DFT results

At the r2SCAN+rVV10 level, GaAl₄Se₈ (F-43m, #216) shows an E_f of -0.83 eV/atom.

According to rev-vdW-DF2, Mo2Te3 (C2/m) has an E_f of -0.09 eV/atom.

According to r2SCAN meta-GGA, the (110) surface of C53O (F-43m) has a WF of 4.78 eV.

According to r2SCAN meta-GGA, the (100) surface of Mg2NiRhSb2 (P-4m2) (no spin) has an E_surf of 1.07 J/m^2.

According to r2SCAN meta-GGA, Ti₇TaN₈ (Fm-3m, #225) has a ρ of 6.76 g/cm3, a formation energy ΔE_cp relative to the most competing phases of 30 meV per atom, a crystal binding energy relative to isolated atoms of 6.77 eV/atom and a density of states at the Fermi energy of 0.39 per eV per atom.

According to r2SCAN meta-GGA, Gd₄HfN₅ (R-3m, #166) has a ρ of 10.09 g/cm3, a formation energy ΔE_cp relative to the most competing phases of 20 meV per atom, a crystal binding energy relative to isolated atoms of 6.46 eV/atom and a density of states at the Fermi energy of 0.14 per eV per atom.

At the r2SCAN meta-GGA level, Ti2VCrBC3 (Cmcm) shows a K_0 of 265 GPa.

At the r2SCAN+rVV10 level, a (11-20)-oriented surface of BaSiTeO₆ (P312, #149) shows an E_surf of 1.21 J/m^2.

According to r2SCAN+rVV10, Mg₁₈GeSe₁₃S₆ (R-3, #148) has a modulus of rigidity of 50 GPa and an elastic modulus of 121 GPa.

At the r2SCAN meta-GGA level, CaGa₂SiO₆ (P-1, #2) shows a ρ of 4.50 g/cm3, a formation energy ΔE_cp relative to the most competing phases of 12 meV per atom and a crystal binding energy relative to isolated atoms of 5.63 eV/atom.

At the r2SCAN meta-GGA level, a (0001)-oriented surface of MgRh₂Sn₂ (P-3m1, #164) shows an E_surf of 0.90 J/m^2.

According to r2SCAN meta-GGA, MgZrN₂ (Fd-3m, #227) has a modulus of rigidity of 132 GPa and an elastic modulus of 322 GPa.

According to r2SCAN meta-GGA, Co₂Ir₃ (C2/m, #12) has a net magnetic moment μ of 0.76 Bohr magnetons per atom.

At the r2SCAN+U level, ZnAlCrO₄ (Imma, #74) shows an average volume per atom of 9.9 A^3/atom.

At the r2SCAN meta-GGA level, BiNb₃O₉ (P2₁/m, #11) shows a modulus of rigidity of 75 GPa and an elastic modulus of 186 GPa.

At the r2SCAN meta-GGA level, the (010) surface of In2WO6 (P212121) shows an E_surf of 1.17 J/m^2.

At the r2SCAN+rVV10 level, AgMnF₉ (P-3, #147) (remark: the magnetic order is undecided) shows a net magnetic moment μ of 0.27 Bohr magnetons per atom.

At the HSE06 hybrid DFT level, VMoO5 (Pnma) shows a calculated band gap of 1.70 eV. When VMoO5 (P4/n) is measured, the optical gap is 0.9 eV (direct allowed plot, lower of two edges, photoacoustic spectroscopy).

According to r2SCAN+rVV10, the (0001) surface of ZnPd(BO3)2 (R-3) (remark: about 1.8 eV more on a face of like energy) has an ionization potential (semilocal DFT) of 6.36 eV and an electron affinity χ from a semilocal functional of 4.36 eV.

At the HSE06 hybrid DFT level, CdNi2O4 (I41/amd) shows an E_f of -1.08 eV/atom.

According to HSE06 hybrid DFT, Ba₂InAlO₅ (P-6m2, #187) has an average volume per atom of 16.6 A^3/atom. Measurements on Ba2InAlO5 (P63/mmc) find a volume of 15.78 Å³/atom (diffraction).

According to r2SCAN meta-GGA, ZnBeS2 (P41212) has a ρ of 3.27 g/cm3, a formation energy ΔE_cp relative to the most competing phases of 68 meV per atom and a crystal binding energy relative to isolated atoms of 3.83 eV/atom.

According to r2SCAN meta-GGA, tellurium(IV) oxide (TeO₂) (Pnma, #62) has a ρ of 6.00 g/cm3, a formation energy ΔE_cp relative to the most competing phases of 36 meV per atom and a crystal binding energy relative to isolated atoms of 3.67 eV/atom. Experimentally, TeO2 (P41212) has a cohesive energy of 3.57 eV per atom (heats of formation). Experimentally, TeO2 (α (paratellurite), P41212) has a density of 6 g/cm³ (single crystal).

At the r2SCAN meta-GGA level, Co₁₆Al₁₅B (C2/m, #12) shows a calculated band gap of 0.00 eV.

According to r2SCAN meta-GGA, a (10-12)-oriented surface of Ti₂Ta₂AlC₃ (P6₃mc, #186) has an E_surf of 2.47 J/m^2.

At the HSE06, as a correction to r2SCAN+rVV10 level, a (001)-oriented surface of KInSe₂ (C2/c, #15) (atoms: as cut, against: water) shows an ionization energy I from DFT-HSE06 of 5.73 eV and an electron affinity χ calculated with HSE06 of 3.20 eV.

According to DFT (PBEsol), CsNi₂Te₃ (R-3m, #166) (compare: mixture) has a DFT energy gap at the PBEsol level of 0.09 eV.

At the r2SCAN meta-GGA level, ReB (P-3m1, #164) shows a calculated band gap of 0.00 eV.

At the r2SCAN+U level, KCa₈Cu₇F₃₂ (Cmmm, #65) (remark: the magnetic order is undecided) shows a maximum local moment m_max of 0.80 Bohr magnetons, a magnetisation μ_0M of 0.04 T and a FM stabilisation energy against the most favourable competing order of 0.0 meV per magnetic atom.

At the r2SCAN meta-GGA level, InSi₁₈As₆ (P-31m, #162) shows a net magnetic moment μ of 0.00 Bohr magnetons per atom.

At the r2SCAN meta-GGA level, LiCuMgSnS₄ (Pc, #7) shows a K_0 of 53 GPa.

According to r2SCAN+U, YFeWO6 (Pna21) has a K_0 of 177 GPa.